Simulation summary

compound & symmetry & case & method & remark & result & observed \\
\hline
Y$_6$C$_3$Se$_2$S & C2/m & under biaxial strain of +0.5% in the (001) plane & r2SCAN+D3(BJ)-ATM & - & strain energy E$_s$ 0.708 meV atom⁻¹; average of the two in-plane principal stresses (tension taken as positive) 1.160 GPa & - \\
Ca2TeF2 & I4/mmm & - & r²SCAN & - & lowest optical-branch frequency at the BZ center (negative for an imaginary mode) 93.27 cm⁻¹; lattice thermal conductivity at 300 K, averaged over x, y and z 4.478 W/mK; phonon thermal conductivity perpendicular to the c-axis at 300 K 5.072 W/mK; average lattice thermal conductivity of the isotopically pure crystal at 300 K 4.533 W/mK & - \\
LaZr$_2$Ir$_2$ & I4/mmm & - & PBEsol & - & elastic constant C$_{33}$ 181.1 GPa; elastic constant C$_{44}$ 22.97 GPa; direction-averaged Drude plasma frequency 3.650 eV; free-carrier plasma energy in the ab plane 3.899 eV; c-axis Drude plasma frequency 3.093 eV; ρ × λ (directional average) 15.49 10⁻¹⁶ Ω m² & - \\
Sc2Se3 & Pnma & - & HSE06 & - & calculated min. direct gap 0.760 eV & Sc2Se3 (Fddd): band gap 2.13 eV \\
BeZn$_2$Ge$_3$As$_6$ & C2 & - & r²SCAN & - & DOS near E$_F$ (about ±0.4 eV) 0.044 states/eV per atom & - \\
In2Ga3As4Sb & R3m & -1% biaxial strain in the (0001) plane & SG4 & - & V/N 25.6 Å3/atom & - \\
GaP & P6$_3$/mmc & under 2 GPa pressure & mBEEF & - & DOS near E$_F$ (about ±0.2 eV) 0.320 states/eV per atom; average v$_F$ 7.352 10⁵ m/s & - \\
CsK$_2$Br$_3$ & P$\bar{3}$m1 & - & PBEsol & - & V/N 38.7 Å3/atom & - \\
WSi & P4/nmm & - & PET-OMAD-S (machine-learned potential) & - & lowest optical-branch frequency at the BZ center (negative for an imaginary mode) 162.6 cm⁻¹ & - \\
Ti2Sn & P-62m & - & PET-OMat-S (machine-learned potential) & - & V/N 18.9 Å3/atom & Ti2Sn (P63/mmc): volume 17.81 Å³/atom (diffraction) \\
NaHf$_2$N$_3$ & P$\bar{3}$m1 & under biaxial strain of +0.5% in the (0001) plane & BLYP & - & lowest optical-branch frequency at the BZ center (negative for an imaginary mode) 58.25 cm⁻¹ & - \\
Ca$_3$Li$_2$Zn$_2$P$_4$ & P$\bar{3}$m1 & - & r²SCAN & - & hole effective mass (harmonic mean over directions) 0.302 m_0 & - \\
InAl$_3$Se$_4$ & P6$_3$mc & - & DD-r2SCANH & - & calculated min. direct gap 2.911 eV & - \\
AlSnSe3 & P-31m & - & LDA & - & hole effective mass (harmonic mean over directions) 0.612 m_0 & - \\
InGaY$_4$Sb$_6$ & Cm & - & r2SCAN+SOC & - & DOS near E$_F$ (about ±0.4 eV) 0.178 states/eV per atom & - \\
Pb$_6$S$_5$ & C2/m & - & HSE06 & - & lowest optical-branch frequency at the BZ center (negative for an imaginary mode) -61.49 cm⁻¹ & - \\
YScGaN$_3$ & P3m1 & +1.5% strain applied along the [1$\bar{1}$00] axis & LDA & - & V/N 11.4 Å3/atom & - \\
LaTi$_2$Al$_4$ & I4/mmm & - & HISS+SOC & - & DOS near E$_F$ (about ±0.2 eV) 0.578 states/eV per atom & - \\
InCuHgSiS$_4$ & I$\bar{4}$ & same cell size and shape as AgCuHgSiS$_4$ & PBEsol & without LO-TO splitting & highest optical phonon frequency at Γ 523 cm⁻¹ & - \\
LaTaSi & P4/nmm & - & HSE06 & doubtful & DOS near E$_F$ (about ±0.2 eV) 0.475 states/eV per atom & - \\
Pb$_5$CdS$_5$Se & P3m1 & +2% strain applied along the [0001] axis & LDA & - & V/N 24.2 Å3/atom & - \\
Pt4TeS3 & Pm & - & optB86b-vdW & doubtful: it includes the strain energy of another functional's geometry & ΔH$_f$ -0.18 eV/atom & - \\
Sc4Au6CuPd & I4mm & - & HSE06 & - & ΔH$_f$ -0.83 eV/atom & - \\
Mg$_2$Sc$_2$MoWO$_8$ & C2/m & - & HSE06 & not the ground state & lowest optical-branch frequency at the BZ center (negative for an imaginary mode) -213.2 cm⁻¹ & - \\